Simulation summary

formula, space group, method, heat of formation [eV atom⁻¹], measured
IrS2, Pnma, rev-vdW-DF2, -0.47, formation enthalpy -138 kJ/mol
CoS2, Pa-3, revPBE, -0.25, formation enthalpy -153.1 kJ/mol (298 K)
C15 HoRh2, -, SCAN, -0.85, -
AlB2-type ZrB2, No. 191, LDA, -1.08, "formation enthalpy -78 kcal/mol (C32, 298 K)"
6H-perovskite Ba3ZnSb2O9, -, r2SCAN0, -2.34, -
Sr5Nb4O15, P-3c1, r2SCAN0, -3.24, -
jadarite NaLiHSiB3O8, -, LDA, -2.65, -
cubic ScNi2, No. 227, PBE0, -0.40, "formation enthalpy -129 kJ/mol (give or take 0.024, by direct synthesis calorimetry)"
CaTa4O11, P6322, vdW-DF3-opt2, -3.14, -
AuSe, C2/m, HSEsol, -0.09, "formation enthalpy -8.36 kJ/mol (with 3–5% of the gold replaced by silver, at 298 K, by solid-state galvanic cells)"
monoclinic MoOCl2, No. 12, r2SCAN0, -1.50, formation enthalpy -126 kcal/mol (298 K)
CaV2O6, C2/m, MS2, -2.67, "formation enthalpy -2329 kJ/mol (298 K, Kubaschewski's thermochemical tables)"